First-principles data

orthorhombic Zr3Zn11 (Immm), (121) surface by r2SCAN => surface energy σ 1.57 J m⁻²
TiWB2 (Amm2) by r2SCAN => elastic shear modulus 239.6 GPa, Young's modulus 565 GPa
V5Ge2B (I4/mcm) by r2SCAN => atomic volume 12.4 A^3/atom
MnPd7 (Fm-3m), (110) surface by r2SCAN => surface energy σ 1.78 J m⁻²
tetragonal MgCuAs (P4/nmm) by derived from the RPA on a second structure type (on r²SCAN's orbitals) => magnitude of the RPA total-energy difference relative to the half-Heusler phase 46 meV/atom
monoclinic TiF3 (C2/c) by r²SCAN+U+rVV10 => theoretical VBM–CBM gap 1.49 eV
AgAlO2 (P63/mmc) by HSE06 => theoretical direct band gap 4.08 eV, theoretical electronic band gap E_g with SOC included 2.87 eV [experiment: AgAlO2 (β, cristobalite type): band gap 2.95 eV]
tetragonal ordered Hf0.5Ti0.5C (I4_1/amd) by r2SCAN => mass per unit volume 9.14 g/cc, formation energy with respect to competing phases 58 meV/atom, energy of cohesion 7.54 eV/atom, density of states at the Fermi level 0.12 per eV per atom
orthorhombic Fe3Al2Sn4 (Cmcm) by PBEsol+DMFT at 600 K with a fixed double counting, paramagnetic => band gap of the paramagnetic state from DMFT 0.0 eV, DFT+DMFT mass enhancement factor 2.19, DMFT-calculated electronic heat capacity coefficient per f.u. 42.3 mJ/(mol K²), instantaneous on-site magnetic moment m_inst (DMFT) 1.942 μB, long-time μ_loc (DMFT) 0.96 μB
Ca8As5Br (I-4) by HSE06 => theoretical VBM–CBM gap 2.10 eV
cubic V4SiTe4Se4 (F-43m) by r2SCAN => maximum on-site magnetic moment 1.89 μB, magnetic polarization J 0.28 T, absolute spin polarisation at the Fermi level 94 %, energetic preference for ferromagnetism over the lowest-lying alternative ordering 15 meV per magnetic atom
Cu4Mo5O17 (P-1) by r2SCAN => atomic volume 12.0 A^3/atom [experiment: volume 12.15 Å³/atom (diffraction)]
monoclinic InV2O6 (C2/m) by HSE06 => maximum on-site magnetic moment 0.72 μB, magnetic polarization J 0.00 T
monoclinic Gd2PtGe2 (C2/m) by r2SCAN => mass per unit volume 10.20 g/cc, formation energy with respect to competing phases 7 meV/atom, energy of cohesion 5.37 eV/atom, density of states at the Fermi level 0.46 per eV per atom
orthorhombic Ce2Ru2Pb (Cmmm) by the RPA on formation and cohesion (on r²SCAN's orbitals) => formation energy E_f at the RPA level -0.395 eV/atom
rhodonite (MnSiO3) by r²SCAN+U => enthalpy of formation -2.71 eV/atom [experiment: formation enthalpy -1321 kJ/mol (rhodonite (triclinic pyroxenoid), 298.15 K, calorimetry and phase equilibria)]
monoclinic Si2BP (Cc), (001) surface by r²SCAN+rVV10 (remark: may be polar) => surface energy σ 1.77 J m⁻²
Mg2V2O7 (C2/c), start: HSE06 by derived from G₀W₀@HSE06 => G0W0 correction to the HSE06 band gap 1.31 eV
tetragonal Ti10CoAs5 (I422) by r2SCAN => K_0 148 GPa
mcbirneyite (Cu3V2O8) by r²SCAN+U => maximum on-site magnetic moment 0.67 μB, magnetic polarization J 0.00 T, energetic preference for ferromagnetism over the lowest-lying alternative ordering -10 meV per magnetic atom
cotunnite-type CaH2 (Pnma), (111) surface by r2SCAN => surface energy σ 0.67 J m⁻²
TlSr2SbO6 (R-3) by HSE06 => theoretical VBM–CBM gap 2.35 eV
YMn2Si2 (I4/mmm) by r2SCAN => elastic shear modulus 90 GPa, Young's modulus 219 GPa
monoclinic Ag3ZrF7 (Cm) by r2SCAN => enthalpy of formation -2.50 eV/atom